DFT results

Nb2Ru6B (Fm-3m), point defect Ta_Nb, 1 out of 8 / r2SCAN+SOC / density of states within about 0.4 eV of the Fermi energy: 0.664 states/eV per atom
MnCuFeGe3 (Imma) / SOGGA / total magnetic moment per atom: 0.4 Bohr magnetons per atom
BaPtGe3 (I4mm), (100) face, film thickness 9.1 Å / r2SCAN+SOC (remark: doubtful: it includes the strain energy of another functional's geometry) / surface energy γ: 0.8 J m⁻²
Co6BSn2 (Fm-3m) / HSE (remark: doubtful: it includes the strain energy of another functional's geometry) / heat of formation: 0.2 eV atom⁻¹
CaCu4Si3 (P4/mmm), point defect Sb_Si (5-fold site), 1 out of 12 / r²SCAN / a: 4.048 angstrom / unit-cell parameter c: 7.583 angstrom / mean dopant-site bond length (CN = 5): 2.622 angstrom / relative variation of the volume per atom: 2.572 %
ordered AgInSe1.5Te0.5 (C2), point defect P_Te, 1 out of 4 / r²SCAN / ΔE_sub: 1.3 eV
Pd7ZnSb2As2 (C2/m), point defect Ga_Zn, 1 out of 4 / GGA-PBEsol / density of states within about 0.4 eV of the Fermi energy: 0.436 states/eV per atom
AgInSn3 (C2/m), (001) surface, 11.6 Å film / r²SCAN / average distance from each atom to its closest neighbor: 2.802 angstrom / film thickness t from the outermost nuclear positions: 9.195 angstrom / shortest interatomic distance d_min: 2.729 angstrom
Ba2LaTaO6 (R-3), point defect Na_Ta, 1 out of 4 / r2SCAN+rVV10 / largest local magnetic moment (spin contribution): 0.437 μB
Sn2SSe3 (P-1), sheet, 1 layer / optB88-vdW / VBM depth below vacuum: 6.3 eV
K6CdTe4 (P63mc), point defect V_K (q = 0) (9-fold site), calculated in a cell of 44 atoms / HSE / theoretical widest DOS gap near the Fermi level EF: 2.217 eV / net μ_spin per cell: 1 μB / largest local magnetic moment (spin contribution): 0.099 μB [experimental value: undoped K6CdTe4 (P63mc): band gap = 2.51 eV (powder, optical)]
Hg7Se2Te5 (P1), Sb substituting for Hg (site 5 of 7), 1 in 14 / GGA-PBEsol / ΔE_sub: 1.2 eV
Ru4Ir (R-3m), (10-11) face, film thickness 6.9 Å / DFT-LDA (remark: doubtful: it includes the strain energy of another functional's geometry) / surface energy γ: 3.7 J m⁻²
NpPt (Cmcm) / HSE / theoretical energy band gap: 0.0 eV
Sr2AlO3H (I4mm) / r²SCAN / a: 3.755 angstrom / unit-cell parameter c: 12.84 angstrom
LaPtGeSi (P21/m), point defect As_Ge, 1 out of 8 / r²SCAN / density of states within about 0.4 eV of the Fermi energy: 0.322 states/eV per atom